First-principles data

| Compound | Symmetry | System | Theory | Remark | IP [eV] | experiment |
|---|---|---|---|---|---|---|
| GeS | R3m | (11-20) surface, 11.3 Å film | PBEsol | - | 4.84 | GeS (orthorhombic (GeS-type, Pnma)): ionisation energy = 5.7 eV (photoemission) |
| BaPI | Cc | (010) surface, 5.1 Å film | revPBE+D3(BJ) | doubtful: the cells may differ in a second way, such as a distortion that only some of them made, so their differences needn't come from the stated change | 3.71 | - |